rev-vdW-DF2 gives a neutral Mo-on-W antisite (site 2 of 2) in W3MoS8 (space group P-6m2) (48-atom cell, from the pure elements) (remark: doubtful: it includes the strain energy of another functional's geometry) an energy of formation of -0.26 eV.

PBE predicts that a neutral Cu vacancy (12-fold site) in Mg3PdCu8 (space group P-4m2) (24-atom cell, from the pure elements) (remark: doubtful: it includes the strain energy of another functional's geometry) has an energy of formation of 0.69 eV.

revPBE predicts that the (100) surface of Cd5Se4Te (space group I-4m2) (6.7 Å film) has a calculated band gap E<sub>g</sub> of 1.42 eV. In the lab, CdSe0.8Te0.2 (alloy, P63mc) shows a band gap of 1.56 eV (film, optical absorption).

PBEsol predicts that the chalcopyrite AgInS<sub>2</sub> (1 1 0) surface (space group I-42d) (film thickness 6.2 Å) has a mean nearest-neighbour distance of 2.426 angstrom, a slab thickness between the outermost nuclei of 4.755 angstrom and a shortest interatomic contact of 2.377 angstrom.

rev-vdW-DF2 gives P substituting for S (site 1 of 3) in TaMoS3Se (space group P3m1) (1 in 12) an average DOS within approximately ±0.4 eV of the Fermi level of 0.357 states/eV per atom.

rev-vdW-DF2 gives a 2D slab of rhombohedral BN (2L) a mean nearest-neighbour distance of 1.450 angstrom, a vertical distance between the top and bottom atoms of 3.300 angstrom and an average layer-to-layer distance of 3.299 angstrom.

PBEsol predicts that RuCoGa<sub>2</sub> (space group P4/mmm) has a DOS(E<sub>F</sub>) of 0.534 states/eV per atom and an avg. Fermi velocity v<sub>F</sub> of 3.762 10⁵ m/s.

PBE+D3(BJ) predicts that HfTaSe<sub>4</sub> (space group C2/m) has a heat of formation of -1.04 eV atom⁻¹.

PET-OMat-S+D3(BJ) (machine-learned potential) gives the ordered Hg<sub>0.5</sub>Zn<sub>0.5</sub>O (11-20) surface (space group P3m1) (film thickness 8.3 Å) a surface formation energy of 0.57 J m⁻².

PBEsol gives HfTi<sub>2</sub>Nb<sub>3</sub>C<sub>5</sub>N (space group Cm) a ρ of 8.051 g/cc, a mean nearest-neighbour distance of 2.164 angstrom, a lattice parameter a of 13.56 angstrom, a unit-cell parameter b of 3.128 angstrom, a c lattice constant of 6.265 angstrom and a conventional unit cell angle β of 103.2 degrees.

PBE gives Zn substituting for As (site 1 of 2) in BaSrPd4As4 (space group C2/m) (1 in 12) a substitutional energy of 0.45 eV.

PBEsol gives the (0001) surface of alpha-Ti (space group P63/mmc) (9.3 Å film) a work function of 4.49 eV. As measured, the (0001) surface of Ti (P63/mmc) has a work function of 4.45 eV (hcp, (0001) face).

MACE-MPA-0 (machine-learned potential) predicts that the neutral point defect H<sub>i</sub> in fcc K (27-site supercell, all Δμ = 0 relative to the elemental phases) has an energy of formation of -0.05 eV.

HSE06@PBE predicts that the HfNF (1 1 0) surface (space group F-43m) (film thickness 16.3 Å) has a CBM depth below vacuum of 1.43 eV.

r²SCAN predicts that the point defect Pb<sub>Ga</sub> in ordered Ga<sub>0.5</sub>Al<sub>0.5</sub>As<sub>0.5</sub>Sb<sub>0.5</sub> (space group Pmm2) (on 1 of 8 sublattice sites) has a substitutional energy of 1.38 eV.

PBE gives the half-Heusler LiCdAs (1 1 0) surface (space group F-43m) (film thickness 4.5 Å) a mean nearest-neighbour distance of 2.665 angstrom, a slab thickness between the outermost nuclei of 2.517 angstrom and a shortest interatomic contact of 2.643 angstrom.

PBE+rVV10L predicts that Sb substituting for Se (site 1 of 3) in SnPtSSe3 (space group P3m1) (1 in 12) (remark: doubtful: it includes the strain energy of another functional's geometry) has a substitutional energy of 0.31 eV.

optB86b-vdW gives a 2D slab of HfS<sub>2</sub> a valence band maximum below the vacuum level of 7.03 eV.

HSE06 predicts that Ge substituting for P in GaP (space group P3m1) (1 in 18) has a calculated largest gap near E<sub>F</sub> of 1.468 eV, a calculated HOMO-LUMO gap of 0.000 eV, a M<sub>tot</sub> per cell of 1 μ_B and a max. atomic spin moment m<sub>s</sub> of 0.123 μ_B. Experiment gives GaP (phase not stated) a band gap of 2.26 eV (indirect, p-type).

PBE gives the neutral point defect V<sub>Ba</sub> in Ba<sub>2</sub>NbTiO<sub>6</sub> (space group P4/mmm) (30-site supercell, all Δμ = 0 relative to the elemental phases) (remark: doubtful: it includes the strain energy of another functional's geometry) an energy of formation of 3.24 eV.

MS2 predicts that ordered Zr<sub>0.5</sub>Hf<sub>0.25</sub>Ti<sub>0.25</sub>GeSi (space group C2) (remark: doubtful: it includes the strain energy of another functional's geometry) has a heat of formation of -0.49 eV atom⁻¹.

PBEsol gives half-Heusler DyNiSb an average DOS within approximately ±0.2 eV of the Fermi level of 2.885 states/eV per atom, an avg. Fermi velocity v<sub>F</sub> of 0.388 10⁵ m/s, a spin polarization around the Fermi energy of -95.70 % and a max. atomic spin moment m<sub>s</sub> of 4.743 μ_B.

PBEsol predicts that a (001) slab of RhCo<sub>2</sub> (approx. thickness: 12 Å, orientation: {110} (parent cubic basis), substitution: Fe for outermost Co) has an average DOS within approximately ±0.2 eV of the Fermi level of 1.592 states/eV per atom, a spin polarization around the Fermi energy of -37.90 % and a max. atomic spin moment m<sub>s</sub> of 2.878 μ_B.

MACE-MPA-0 (machine-learned potential) gives the Ti<sub>4</sub>AgCu (1 1 0) surface (space group P4/mmm) (film thickness 4.1 Å) a surface formation energy of 1.53 J m⁻².

PBE+D3(BJ) predicts that the point defect Sb<sub>Mo</sub> (next to 6 Se) in ordered MoS<sub>0.5</sub>Se<sub>1.5</sub> (space group P3m1) (on 1 of 8 sublattice sites) has a lattice parameter a of 3.318 angstrom, a c lattice constant of 12.42 angstrom, an avg. dopant–NN distance (6 neighbors) of 2.671 angstrom and an atomic volume change ΔΩ/Ω<sub>0</sub> of 3.484 %.

vdW-DF2 predicts that the point defect Au<sub>Zn</sub> in kesterite Cu<sub>2</sub>ZnSnS<sub>4</sub> (on 1 of 4 sublattice sites) (remark: doubtful: it includes the strain energy of another functional's geometry) has a substitutional energy of 2.52 eV.

ADP (force field) gives TaCu (space group R-3m) (remark: doubtful: it relaxed to a cell whose proportions differ from the given one's by over 8%) a V/N of 16.0 Å³/atom.

r²SCAN gives the elpasolite Rb<sub>2</sub>NaCoF<sub>6</sub> (1 1 0) surface (film thickness 6.1 Å) a CBM depth below vacuum of 5.24 eV.

PET-MAD-S 1.6 (machine-learned potential) predicts that MgY<sub>2</sub>GeSb (space group Pmc2<sub>1</sub>) has a G<sub>H</sub> of 22.40 GPa, a Young's modulus (Voigt–Reuss–Hill average) of 57.99 GPa, a maximum phonon frequency at Γ (simulation cell) of 228.2 cm^-1 and a formation energy referenced to the P4/mbm phases of MgY<sub>2</sub>Ge<sub>2</sub> and MgY<sub>2</sub>Sb<sub>2</sub> of 42.15 meV atom⁻¹.

PBEsol gives the point defect Al<sub>Si</sub> in Zr<sub>2</sub>Mo<sub>2</sub>C<sub>3</sub>Si (space group P6<sub>3</sub>mc) (dopant: Al, 16.7%) an average DOS within approximately ±0.4 eV of the Fermi level of 0.353 states/eV per atom.

WC predicts that the fcc Ni (1 1 1) surface (film thickness 8.1 Å) has an average DOS within approximately ±0.2 eV of the Fermi level of 1.735 states/eV per atom, a spin polarization around the Fermi energy of -80.12 % and a max. atomic spin moment m<sub>s</sub> of 0.720 μ_B.

PET-OMat-S (machine-learned potential) gives orthorhombic Ni2AlBi (space group #31) a G<sub>H</sub> of 38.28 GPa and a Young's modulus (Voigt–Reuss–Hill average) of 102.7 GPa.